First-principles data

At the DFT (PBEsol) level, an As_{O} center (site 3 of 5) in SiO2 [C2] (1 out of 16) shows an a-axis length of 7.587 Å, a b-axis lattice constant of 12.12 Å, a unit cell dimension c of 5.040 Å, a ⟨d⟩ from the doped site to its 2 NNs of 2.339 Å and a relative change in volume per atom of 0.235 %. At the DFT (PBE) level, ordered Cd0.75Zn0.25S0.75Se0.25 [P3m1] shows an a-axis length of 4.159 Å and a unit cell dimension c of 13.61 Å. At the rev-vdW-DF2 level, SnGeSeTe [Pm] shows an a-axis length of 4.606 Å, a b-axis lattice constant of 4.168 Å, a unit cell dimension c of 11.58 Å, a volumetric mass density of 5.946 g/cm^3, an average nearest-neighbour interatomic distance of 2.733 Å and a β (conventional cell) of 90.55 degrees. At the PBE+D3(BJ) level, Al substituting for Sn (site 2 of 4) in Sn4S5Se3 [P3m1] (1 in 12) shows an a-axis length of 3.721 Å, a unit cell dimension c of 23.01 Å, a ⟨d⟩ from the doped site to its 6 NNs of 2.467 Å and a relative change in volume per atom of -3.111 %. At the DFT (PBE) level, alpha-Ga4GeO8 shows an a-axis length of 12.42 Å, a b-axis lattice constant of 3.047 Å and a unit cell dimension c of 9.526 Å. In the lab, it shows a = 12.169, b = 3.005, c = 9.414 Å (diffraction, on the paper's own axes). At the DFT (r2SCAN) level, anatase-type SnO2 shows an a-axis length of 3.999 Å and a unit cell dimension c of 10.20 Å. According to DFT (r2SCAN), ordered AlP0.75As0.25 [Pm] has an a-axis length of 6.403 Å, a b-axis lattice constant of 3.898 Å, a unit cell dimension c of 6.748 Å and a β (conventional cell) of 90.00 degrees. At the DFT (r2SCAN) level, Mg substituting for Ga in GaAlNP [R3m] (14.3% Mg) shows an a-axis length of 3.430 Å, a unit cell dimension c of 17.77 Å, a mean nearest-neighbor distance d_NN of the dopant site of 1.992 Å and a relative change in volume per atom of -0.284 %. At the PBE+D3(BJ) level, a Pb_{Ga} center in ordered In0.5Ga0.5Se [R3m] (Pb doping level: 25%) shows an a-axis length of 3.984 Å, a unit cell dimension c of 24.59 Å, a ⟨d⟩ from the doped site to its 4 NNs of 2.850 Å and a relative change in volume per atom of 5.034 %. At the DFT (PBEsol) level, indium gallium aluminum arsenide (InGa2Al3As6) [Cm] shows an a-axis length of 7.040 Å, a b-axis lattice constant of 12.19 Å, a unit cell dimension c of 7.048 Å, a volumetric mass density of 4.572 g/cm^3, an average nearest-neighbour interatomic distance of 2.469 Å and a β (conventional cell) of 109.5 degrees. According to DFT (PBE), a Zn_{Co} center in B20 CoSi (1 out of 16) has an a-axis length of 4.457 Å, a ⟨d⟩ from the doped site to its 13 NNs of 2.591 Å and a relative change in volume per atom of 1.769 %. At the DFT (PBE) level, an O_{N} center (site 4 of 4) in ordered In0.25Ga0.75N [P3m1] (O doping level: 6.25%) shows an a-axis length of 3.315 Å, a unit cell dimension c of 10.89 Å, a ⟨d⟩ from the doped site to its 4 NNs of 2.130 Å and a relative change in volume per atom of 1.143 %. At the DFT (PBEsol) level, a Mg_{Si} center (site 2 of 6) in ordered Sn0.25Si0.75 [R3m] (1 out of 24) shows an a-axis length of 4.042 Å, a unit cell dimension c of 40.19 Å, a ⟨d⟩ from the doped site to its 4 NNs of 2.615 Å and a relative change in volume per atom of 1.627 %. According to DFT (r2SCAN), a C_{N} center (next to 2 Ge and 2 Hf) in Hf3Ge3N8 [Imm2] (1 out of 16) has an a-axis length of 5.984 Å, a b-axis lattice constant of 6.252 Å, a unit cell dimension c of 9.088 Å, a ⟨d⟩ from the doped site to its 4 NNs of 2.156 Å and a relative change in volume per atom of 1.347 %. At the DFT (PBE) level, C substituting for N (site 3 of 4) in InGa4AlN6 [Cm] (1 in 18) shows an a-axis length of 5.646 Å, a b-axis lattice constant of 9.793 Å, a unit cell dimension c of 5.332 Å, a ⟨d⟩ from the doped site to its 4 NNs of 2.012 Å and a relative change in volume per atom of 0.689 %. According to DFT (LDA), Pt2Mo-type VNi2 [Immm] has an a-axis length of 2.466 Å, a b-axis lattice constant of 3.497 Å, a unit cell dimension c of 7.424 Å, a volumetric mass density of 8.730 g/cm^3, an average nearest-neighbour interatomic distance of 2.462 Å and a smallest interatomic separation of 2.461 Å. Experiment gives it a = 2.559, b = 3.549, c = 7.641 Å (diffraction, on the paper's own axes). According to DFT (r2SCAN), a Ge_{Al} center (site 6 of 6) in Ta-Nb-Mo-Al compound TaNb2MoAl12 [Pmmm] (Ge doping level: 8.33%) has an a-axis length of 3.846 Å, a b-axis lattice constant of 7.601 Å, a unit cell dimension c of 8.463 Å, a ⟨d⟩ from the doped site to its 12 NNs of 2.832 Å and a relative change in volume per atom of -0.037 %. According to DFT (PBEsol), C substituting for N (next to 1 Ge) in CdGeN2 [P3m1] (12.5% C) has an a-axis length of 3.267 Å, a unit cell dimension c of 5.829 Å, a mean nearest-neighbor distance d_NN of the dopant site of 1.842 Å and a relative change in volume per atom of 0.429 %. According to DFT (PBE), the Fe-Ni compound FeNi6 [R-3m] has an a-axis length of 2.494 Å and a unit cell dimension c of 42.89 Å. According to DFT (PBEsol), a Cs_{Sr} center in BaSrTiSnO6 [F-43m] (1 out of 4) has an a-axis length of 8.075 Å, a ⟨d⟩ from the doped site to its 12 NNs of 2.979 Å and a relative change in volume per atom of 1.236 %. At the DFT (PBEsol) level, a Cd_{Al} center (next to 6 Al, 2 Ir and 6 Pt) in Ir-Pt-Ni-Al compound IrPt2NiAl4 [Pmm2] (Cd doping level: 6.25%) shows an a-axis length of 2.953 Å, a b-axis lattice constant of 4.300 Å, a unit cell dimension c of 8.653 Å, a ⟨d⟩ from the doped site to its 14 NNs of 2.879 Å and a relative change in volume per atom of 1.661 %. According to DFT (PBEsol), Cu2TlSe2 [I4/mmm] has an a-axis length of 3.782 Å, a unit cell dimension c of 14.13 Å, a volumetric mass density of 8.046 g/cm^3, an average nearest-neighbour interatomic distance of 2.618 Å and a smallest interatomic separation of 2.439 Å. Experiment gives Cu2TlSe2 (I4/mmm) a = 3.857, c = 14.038 Å. According to DFT (r2SCAN), θ-Al2Cu [I4/mcm] has an a-axis length of 5.987 Å and a unit cell dimension c of 4.815 Å. When it is measured, a = 6.06 Å (C16). According to DFT (PBE), ordered ZnS0.5Se0.5 [P3m1] ((0001) biaxial strain, ε_∥ = +1%) has an a-axis length of 3.982 Å and a unit cell dimension c of 6.457 Å.